{"compound": "SiB4As3", "space_group": "P-43m", "method": "DFT-r2SCAN", "ω_log [meV]": 47.5, "defect-free London length λL with the r2SCAN functional [nm]": 47, "clean-limit coherence length (r2SCAN) [nm]": 825, "r2SCAN product λ⟨ω²⟩ of EPC constant and mean square phonon frequency [meV²]": 1565}
{"compound": "SrLa2Se2S2", "space_group": "Pnma", "method": "DFT-HSE06", "formation energy from the elements [eV atom⁻¹]": -2.29}
{"compound": "Mg4NiO5", "space_group": "P63/mmc", "method": "r²SCAN+U", "Debye sound velocity [km/s]": 6.01, "fastest elastic wave speed in any crystal direction [km/s]": 9.41, "lowest elastic wave velocity along any direction [km/s]": 5.13, "longitudinal acoustic impedance of the polycrystalline aggregate [MRayl]": 38.0, "amorphous limit of the lattice thermal conductivity at 300 K from the Cahill model [W m-1 K-1]": 1.68}
{"compound": "LiYSn3Te5", "space_group": "R3m", "method": "HSE06+D3", "calculated energy band gap [eV]": 0.24}
{"compound": "TlCuO", "space_group": "I-4m2", "system": "temperature: 300", "method": "Boltzmann equation in PET-MAD, on a structure that the potential relaxed and DFT didn't", "mean relative phonon linewidth at 300 K (BTE, machine-learning potential) [%]": 9.62}
{"compound": "ScMoN2", "space_group": "P6_3/mmc", "method": "DFT-PBEsol", "formation energy from the elements [eV atom⁻¹]": -1.25}
{"compound": "AlSb", "space_group": "Pa-3", "system": "(111) surface", "method": "r²SCAN+rVV10", "surface energy per unit area [J/m²]": 0.72}
{"compound": "sulvanite-type Cu3NbTe4", "system": "temperature: 600, bands: hse06, carriers: electrons, doping: 19", "method": "phonons at Γ and the response to a field (r²SCAN)", "static relative permittivity supplied to AMSET": 9.3, "effective POP energy [meV]": 17}
{"compound": "alpha-SnSe", "space_group": "Pnma", "experiment": "smallest direct gap = 1.07 eV (orthorhombic (GeS-type, Pnma), single crystal, 20 K, photoreflectance)", "method": "DFT-HSE06", "calculated smallest direct gap [eV]": 1.02}
{"compound": "Ti8NbGa2SbH3", "space_group": "P4/mmm", "method": "DFT-r2SCAN", "calculated density [g cm⁻³]": 6.00, "decomposition energy ΔEd (compound minus competing phases) [meV per atom]": 42, "cohesive energy Ec [eV atom⁻¹]": 4.38, "DOS(EF) [per eV per atom]": 0.72}
{"compound": "Li3Ba2AgTe4", "space_group": "Pmc2_1", "method": "DFT-r2SCAN", "formation energy from the elements [eV atom⁻¹]": -1.40}
{"compound": "CdBe3Te4", "space_group": "I-42m", "system": "carriers: holes", "method": "PBEsol, with HSE06's band energies", "μh (best axis, full matrix elements) [cm2/V·s]": 420, "μp in the basal plane of a uniaxial (tetragonal, trigonal or hexagonal) crystal [cm2/V·s]": 420, "μh along c (tetragonal, trigonal or hexagonal) [cm2/V·s]": 310, "product of the hole mobility and the 3/2 power of the relative DOS effective mass [cm2/V·s]": 72, "hole transport lifetime τtr [fs]": 87, "thermopower magnitude at a hole density of 10¹⁸ cm⁻³ from the same model [μV/K]": 320}
{"compound": "HgVO3", "space_group": "P-1", "method": "DFT-r2SCAN", "mean atomic volume [Å3/atom]": 14.8}
{"compound": "HgNbHS2", "space_group": "P-6m2", "method": "DFT-HSE06", "calculated smallest direct gap [eV]": 0.53}
{"compound": "CuCdAuSiTe4", "space_group": "Pc", "method": "HSE06+D3", "formation energy from the elements [eV atom⁻¹]": -0.16}
{"compound": "CaPtSn", "space_group": "F-43m", "method": "r²SCAN, from the optical spectrum", "Drude plasma energy ħω_p [eV]": 5.18}
{"compound": "Ni5SiTe2", "space_group": "I4/mmm", "method": "r²SCAN+rVV10", "magnetization M [μB per atom]": 0.00}
{"compound": "Ga2Al7As9", "space_group": "P6_3cm", "method": "r²SCAN+rVV10", "magnetization M [μB per atom]": 0.00}
{"compound": "Be3P2", "space_group": "P2_13", "method": "DFT-HSE06", "calculated energy band gap [eV]": 1.66}
{"compound": "Pd2Ag2Zn", "space_group": "I4/mmm", "method": "DFT-r2SCAN", "formation energy from the elements [eV atom⁻¹]": -0.31}
{"compound": "Al4As2S3", "space_group": "Cc", "system": "wavelength: 266, thickness: 1200, diameter: 40, bias: 3, gap: HSE06, bands: semilocal", "method": "a photodiode's simulation (drift-diffusion, with HSE06's gap and AMSET on r²SCAN's bands)", "photodiode f_3dB [GHz]": 15.01, "quantum efficiency under 266 nm illumination [%]": 100, "bandwidth × quantum efficiency [GHz]": 15.01, "photocurrent density at saturation [A/cm²]": 1043.8}
{"compound": "Li3NiIr5Zn", "space_group": "P1", "system": "(100) slab", "method": "DFT-r2SCAN", "surface energy per unit area [J/m²]": 1.85}
{"compound": "half-Heusler ZrPdPb", "system": "temperature: 900, bands: hse06, carriers: holes, doping: 19", "method": "phonons at Γ and the response to a field (r²SCAN)", "static relative permittivity supplied to AMSET": 24.8, "effective POP energy [meV]": 25}
{"compound": "La3GaN4", "space_group": "Pmc2_1", "method": "DFT-r2SCAN", "calculated density [g cm⁻³]": 6.54, "decomposition energy ΔEd (compound minus competing phases) [meV per atom]": 81, "cohesive energy Ec [eV atom⁻¹]": 5.47}